Calculated properties

Ge$_{3}$N$_{8}$Si$_{3}$ (R3, no. 146), -1.2% equibiaxial strain in (10$\bar{1}$0); optB88-vdW; calculated energy band gap 3.01 eV
KBiNb2O6 (Amm2); PBEsol; calculated energy band gap 0.00 eV
AlGaInN$_{4}$Sc (P2/m, no. 10); PBEsol; calculated energy band gap 0.84 eV
PbGeMo2Te6 (R3); LDA; calculated energy band gap 0.00 eV
GaIn$_{2}$N$_{4}$Sc (P3m1, no. 156); B3LYP; calculated energy band gap 2.40 eV
HgK$_{6}$Te$_{4}$ (P6$_{3}$mc, no. 186); PW91; calculated energy band gap 1.32 eV
CoH$_{3}$Sn (Cmcm, no. 63), uniaxially strained by +3% along [001]; PBE+D3(BJ); calculated energy band gap 0.00 eV
Ba2YNbO6 (Fm-3m), +1.5% biaxial strain in the (110) plane, other dimensions held; HSE06@PBE; calculated energy band gap 4.71 eV; vs measured: unstrained Ba2YNbO6 (Fm-3m): band gap 3.8 eV (powder, diffuse reflectance)
GeHfO$_{8}$SiZr (I$\bar{4}$m2, no. 119), uniaxially strained by +3% along [110]; LAK; calculated energy band gap 5.31 eV
N$_{11}$Na$_{3}$V$_{6}$ (P4bm, no. 100), +1.2% equibiaxial strain in (100); PBEsol; calculated energy band gap 0.81 eV
CaO$_{6}$PbTi$_{2}$ (P4/mmm, no. 123), under 1.5 GPa pressure; r2SCAN+rVV10; calculated energy band gap 2.36 eV
LiNaNb$_{2}$O$_{6}$ (R3, no. 146); GW (G0W0@PBE); calculated energy band gap 4.62 eV
TiSiC2 (Ima2); PBE0; calculated energy band gap 2.94 eV
ClCuINa (P4/mmm, no. 123); PBE; calculated energy band gap 0.00 eV
N$_{5}$Sc$_{3}$Y$_{2}$ (R$\bar{3}$m, no. 166); WC; calculated energy band gap 0.00 eV
willemite-II N$_{4}$Si$_{3}$ (I$\bar{4}$3d, no. 220), -0.5% equibiaxial strain in (001); PBE0; calculated energy band gap 6.27 eV; vs measured: unstrained N4Si3 (amorphous): band gap 5.0 eV (stoichiometric)
Al$_{4}$InP$_{5}$ (R3m, no. 160); PBEsol; calculated energy band gap 1.00 eV
AuLiSn$_{2}$ (P$\bar{3}$m1, no. 164), uniaxially strained by -0.5% along [0001]; PBEsol; calculated energy band gap 0.00 eV
AlPO4 (I-4), -1% biaxial strain in the (001) plane; GW (G0W0@PBE); calculated energy band gap 9.11 eV; vs measured: unstrained AlPO4 (phase not stated): optical gap 8.1 eV
InN$_{2}$Sc (R$\bar{3}$m, no. 166), uniaxially strained by +1.5% along [0001]; PBE; calculated energy band gap 0.94 eV
Li2TaNbO6 (R3), -2% uniaxial strain along [0001]; HSE06@PBE; calculated energy band gap 5.50 eV
Ba2Sr2Sn3Si5 (Cm), -2% biaxial strain in the (001) plane; r²SCAN; calculated energy band gap 0.00 eV
BaO$_{6}$SrZr$_{2}$ (Amm2, no. 38); r²SCAN; calculated energy band gap 3.79 eV
CoAl2O4 (Fd-3m), on the lattice of CoFe2O4; PBEsol (remark: doubtful); calculated energy band gap 0.56 eV; vs measured: CoAl2O4 (Fd-3m): band gap 3.9 eV (powder, nanostructure, diffuse reflectance)
O$_{2}$SnZn (P4/nmm, no. 129); HSE06@PBE; calculated energy band gap 1.91 eV
Zr3Si3N8 (R3); HSE06@PBE; calculated energy band gap 3.87 eV
3C-CSi (F$\bar{4}$3m, no. 216); GW (G0W0@PBE); calculated energy band gap 2.14 eV; vs measured: band gap 2.3 eV (β, sphalerite, 298 K)
tetragonal GeO$_{2}$, -1% equibiaxial strain in (001); LDA; calculated energy band gap 1.62 eV; vs measured: unstrained GeO2 (rutile, P42/mnm): band gap 4.68 eV (10 K, optical absorption)
MgSr2TeO6 (P4/mmm), at 2 GPa; PBEsol; calculated energy band gap 0.00 eV
MgTe$_{3}$Zn$_{2}$ (Cm, no. 8), uniaxially strained by +2% along [100]; PBEsol0; calculated energy band gap 2.69 eV
Al3PAsSb (Cm); GW (G0W0@PBE); calculated energy band gap 1.53 eV
Fe2Co2PdNi3 (Pmm2), +1.5% shear strain between [100] and [010]; PBE; calculated energy band gap 0.00 eV